First-principles data

Calculations on La2GeI2 in R-3m with DFT (LDA) yield a volume of 35.5 Å³ per atom. As measured, it has a volume of 37.51 Å³/atom (diffraction).
With DFT (LDA), we obtain for gray tin (elemental tin) a volume of 34.2 Å³ per atom. Measurements on Sn (Fd-3m) find a volume of 34.19 Å³/atom (diffraction).
With PET-OMAD-S (machine-learned potential), we obtain for ordered Si0.25Ge0.75O2 in C2 ([010] axis strained uniaxially by +1%) a volume of 14.8 Å³ per atom.
With PBE+D3(BJ), we obtain for MoW2S3Se3 in Cm (ε_biax = -0.75% in the (001) plane) a volume of 18.4 Å³ per atom.